Formula	Space group	Functional	Volume per atom [A^3/atom]	experiment
NbS	#187	DFT-r2SCAN	15.6	volume = 15.55 Å³/atom (diffraction)
Cu2CdGeSeS3	P1	DFT-r2SCAN	20.7	-